Calculated properties

- LaAuZn2Si in Imm2, +2.4% uniaxial strain along [100]: vdW-DF3-opt1 N(E) within ~0.2 eV of EF 0.364 states/eV per atom
- MoRu12 in Im-3, -0.75% biaxial strain in the (001) plane: r2SCAN volume per atom 14.1 A^3/atom
- Pd5NiSi6 in C2/m: BEEF-vdW calculated Eg 0.00 eV
- TiMo2TaSi4 in Pmm2, -1.2% biaxial strain in the (100) plane: SevenNet-0 (machine-learned potential) strain energy 2.563 meV per atom, direction-averaged in-plane stress σip (positive for tension) -2.190 GPa
- Ca2Al2O5 in Immm: PBEsol (remark: doubtful) mh* (harmonic average over directions) 1.522 m_0
- NaGaAsH in P63mc: PBEsol heat of formation -0.32 eV atom⁻¹
- SiSSe in Ima2: r2SCAN+D3(BJ) heat of formation -0.65 eV atom⁻¹
- MnSbS2Br in C2/m, -2% biaxial strain in the (001) plane: LDA largest on-site spin moment 4.637 μ_B, strain energy 5.977 meV per atom, direction-averaged in-plane stress σip (positive for tension) -2.294 GPa
- C9H5N in P-1, +0.75% biaxial strain in the (001) plane: r2SCAN+D3(BJ) (remark: doubtful) mh* (harmonic average over directions) 2.886 m_0
- Li2Ba2AsBi in P-6m2: WC (remark: doubtful) electron band mass 0.14 m_0
- Cr6InSi in Pm-3: PET-OMat-S (machine-learned potential) longitudinal sound velocity vl (polycrystalline) 6.383 km/s, polycrystalline shear wave velocity 3.484 km/s, Debye temperature (elastic) 495.4 K
- Zr2Fe2RhPdAl2 in P-4m2, on the lattice of Ti2Fe2RhPdAl2: mBEEF N(E) within ~0.2 eV of EF 0.435 states/eV per atom
- PbBiPO6 in P312: HSE06 heat of formation -1.32 eV atom⁻¹
- Ga2BN3 in Imm2, at 7.5 GPa: evGW@r2SCAN calculated Eg^dir 4.846 eV
- SrCu2PbSb2 in P-3m1: LDA volume per atom 23.8 A^3/atom
- PbZrSi2O7 in C2: r2SCAN calculated Eg 4.18 eV
- Sc4IrCoFe2 in R-3m: vdW-DF2 N(E) within ~0.2 eV of EF 0.749 states/eV per atom
- orthorhombic SrSnO3 in Pnma, +5.4% shear strain between [001] and [010]: G0W0+BSE n_BSE(589 nm) 2.019
- Zr5WZn2 in I4/mmm, -3% biaxial strain in the (110) plane: PBEsol volume per atom 18.5 A^3/atom
- Ba2BiTaO6 in C2/m, +3% biaxial strain in the (010) plane, other dimensions held: r2SCAN calculated Eg 2.89 eV; vs lab value: Ba2BiTaO6 (R-3): band gap 3.2 eV (film, 40 nm, optical absorption)
- K2MgCl2I2 in I4/mmm, at 1.5 GPa: r2SCAN compression modulus 28 GPa
- MnFeCo2Pb2 in Pmc21: MACE-MPA-0 (machine-learned potential) volume per atom 16.2 A^3/atom
- HgZn3S4 in P3m1, -2% biaxial strain in the (0001) plane: PBEsol min. optical phonon freq. at Γ (imag. as negative) 28.64 cm⁻¹
- TiMoCN in R3m: SevenNet-0 (machine-learned potential) volume per atom 10.0 A^3/atom